Computed values

MnFe2Al (Fm-3m), on the lattice of MnFe2Ga
functional: PBEsol
lowest Γ-point phonon frequency excluding acoustic modes (imaginary reported as negative): 244.5 cm-1

PbTiO3 (P21/m)
functional: SCAN
remark: doubtful: it includes the strain energy of another functional's geometry
E_f: -2.58 eV atom⁻¹
experiment: PbTiO3 (distorted CaTiO3 type, P4mm): formation enthalpy -2.485 eV/atom (298 K)

La2S2HF (P-6m2)
functional: r2SCAN
static ε_r: 17.1

ordered Sc2TiMg0.5Zn0.5N (I4/mmm)
functional: HSE06
density of states within about 0.4 eV of the Fermi energy: 0.396 states/eV per atom
VRH shear modulus G: 95.97 GPa
isotropic Young's modulus in the Voigt–Reuss–Hill (VRH) scheme: 228.1 GPa
highest phonon frequency at q = 0 for the cell used in the calculation: 550.0 cm-1
ν (Hill average): 0.188
polycrystalline longitudinal elastic wave velocity v_l: 7.887 km/s

B2 CoGa (Pm-3m), +2% biaxial strain in the (111) plane
functional: LAK
density of states within about 0.2 eV of the Fermi energy: 0.612 states/eV per atom
⟨v_F⟩: 2.328 10⁵ m/s
strain energy: 11.06 meV atom⁻¹
average in-plane stress (tensile positive): 6.967 GPa

Hf2Ir2BiSb (P-4m2)
functional: r2SCAN
mass per unit volume: 13.86 g/cc
mean nearest-neighbor separation: 2.745 Å
mean separation ⟨d⟩ between antimony and its 4 closest neighbors: 2.728 Å
mean separation ⟨d⟩ between bismuth and its 4 closest neighbors: 2.778 Å

HfMnCuRh (F-43m)
functional: PBEsol
lowest Γ-point phonon frequency excluding acoustic modes (imaginary reported as negative): 120.5 cm-1

Co2NiAl3 (P4/mmm)
functional: HSE06
calculated band gap: 0.00 eV

WVS3Te (P3m1)
functional: HSE06+D3(BJ)
E_f: -0.86 eV atom⁻¹

AlBP2 (R3m), +1% uniaxial strain along [0001]
functional: PBEsol
lowest Γ-point phonon frequency excluding acoustic modes (imaginary reported as negative): 132.4 cm-1
mean κ_lat (T = 300 K): 62.30 W m⁻¹ K⁻¹
lattice contribution to the thermal conductivity normal to the c axis at 300 K: 63.12 W m⁻¹ K⁻¹
lattice contribution to the c-axis thermal conductivity at 300 K: 60.66 W m⁻¹ K⁻¹
Tr(κ_L)/3 at 300 K with zero isotopic mass variance: 63.23 W m⁻¹ K⁻¹

IrWO4 (I41md)
functional: MACE-MPA-0 (machine-learned potential)
Θ_D (elastic): 393.2 K

SrIrZn2 (R3m), -1.5% biaxial strain in the (0001) plane
functional: r2SCAN
density of states within about 0.2 eV of the Fermi energy: 0.443 states/eV per atom
⟨v_F⟩: 4.350 10⁵ m/s
strain energy: 7.170 meV atom⁻¹
average in-plane stress (tensile positive): -3.485 GPa

SrAgSn (Imm2)
functional: r2SCAN
mean atomic volume: 27.3 Å^3/atom

Zr2RuIn (P4/mmm), at 8 GPa
functional: HSE06
calculated band gap: 0.00 eV

SrLuZn2Ga2 (P-3m1)
functional: SevenNet-l3i5 (machine-learned potential)
lowest Γ-point phonon frequency excluding acoustic modes (imaginary reported as negative): 73.54 cm-1

In4BP2As3 (R3m)
functional: r2SCAN
mass per unit volume: 5.120 g/cc
mean nearest-neighbor separation: 2.433 Å
lattice parameter along the a axis: 4.098 Å
c lattice constant: 50.63 Å
avg. NN distance at the B site (4 neighbors): 2.347 Å

PtGe2 (Pnnm), +1.2% uniaxial strain along [001]
functional: HSE12
calculated band gap: 0.00 eV
experiment: unstrained PtGe2 (Pnnm): band gap 0 eV (metallic, no gap)

La2ZrInO (P4/mmm)
functional: HSEsol+SOC
density of states within about 0.2 eV of the Fermi energy: 0.847 states/eV per atom

MgV2O6 (C2/m), -1.6% biaxial strain in the (010) plane
functional: HSE06
mean atomic volume: 12.9 Å^3/atom
experiment: unstrained MgV2O6 (C2/m): volume 11.28 Å³/atom (diffraction)

Ag2ZnPbS4 (I-4)
functional: SOGGA
remark: doubtful: differences from other cells or methods may come from unequal k-meshes, smearings or other settings; without LO-TO splitting
highest optical phonon frequency at Γ: 298 cm-1

VRh2Cu (Ama2)
functional: PBEsol
E_f: -0.25 eV atom⁻¹

RbAgF2 (R-3m)
functional: r2SCAN
lattice parameter along the a axis: 4.032 Å
c lattice constant: 21.07 Å
mass per unit volume: 3.886 g/cc
mean nearest-neighbor separation: 2.214 Å

Ba2Au3Pb (Pmm2)
functional: PBEsol
density of states within about 0.2 eV of the Fermi energy: 0.500 states/eV per atom

NbMn4Cd (F-43m)
functional: PBEsol+DMFT
largest screened d-shell local moment in the paramagnetic phase: 2.966 μ_B
max. instantaneous d moment: 3.316 μ_B